At the RPBE level, B2 RhAl shows a density of states within about 0.2 eV of the Fermi energy of 0.294 states/eV per atom and an average band velocity magnitude at EF of 5.410 10⁵ m/s.
According to DFT (PBE), RbCuTe (P4/nmm) (+1% isotropic strain within the (001) plane) (remark: without LO-TO splitting) has a highest optical phonon frequency at Γ of 114 cm-1.
According to r2SCAN meta-GGA, BiSbTe4 (C2/m) has a Sb-site bond length averaged over the 8 nearest neighbours of 3.368 Å.
According to SevenNet-0 (machine-learned potential), Fe5Co2Pd2Ni (Amm2) has a formation enthalpy of -0.02 eV per atom.
At the PET-OMat-S (machine-learned potential) level, ordered Sc0.875Ga0.125N (R-3m) (remark: without LO-TO splitting) shows a highest optical phonon frequency at Γ of 644 cm-1.
At the r2SCAN meta-GGA level, NbSi2 (Cmcm) shows a mean atomic volume of 15.0 A^3/atom. Measurements on NbSi2 (P6222) find a volume of 14.60 Å³/atom (diffraction).
At the DFT (PBEsol) level, Li2TaNbO6 (R-3) (-0.8% isotropic strain within the (0001) plane) shows a mean atomic volume of 10.4 A^3/atom.
At the GFN1-xTB (tight binding) level, Bi8Se9 (R-3m) shows a bulk modulus of 53 GPa.
At the DFT (PBE) level, Cs2GeCl6 (Fm-3m) ((001)-plane biaxial strain: -2.25%, cell clamped out of plane) (remark: without LO-TO splitting) shows a highest optical phonon frequency at Γ of 290 cm-1.
At the LAK level, NdCd (Pm-3m) (+2% biaxial strain in the (110) plane, other dimensions held) shows a calculated bandgap energy of 0.00 eV.
At the MACE-MPA-0 (machine-learned potential) level, PbSc2ZrO6 (P21/c) shows a mean atomic volume of 14.1 A^3/atom.
According to DFT (PBEsol), ScGe2NbO6 (Amm2) (-2% isotropic strain within the (001) plane) has a ΔE vs. the undeformed cell of 6.966 meV per atom and an average in-plane stress (tensile positive) of -4.215 GPa.
According to GW (G₀W₀@PBE), MoSSe (P63mc) has a calculated bandgap energy of 0.99 eV. In experiments on MoSSe (P3m1), the optical gap is 1.78 eV (film, 1 layer, 0 K, photoluminescence of the neutral exciton).
According to PBE+U, CsGdGeS4 (P212121) has a lattice parameter a of 6.588 Å, a b-axis length of 6.851 Å and a lattice constant c of 18.11 Å.
At the DFT (PBE) level, MgFeO2 (Pmmm) (-0.5% isotropic strain within the (001) plane) shows a net magnetic moment μ of 0.00 μ_B/atom.
According to PET-OMAD-S (machine-learned potential), Sr2NbTiO6 (P4/mmm) (-3% isotropic strain within the (110) plane) has a mean atomic volume of 12.0 A^3/atom.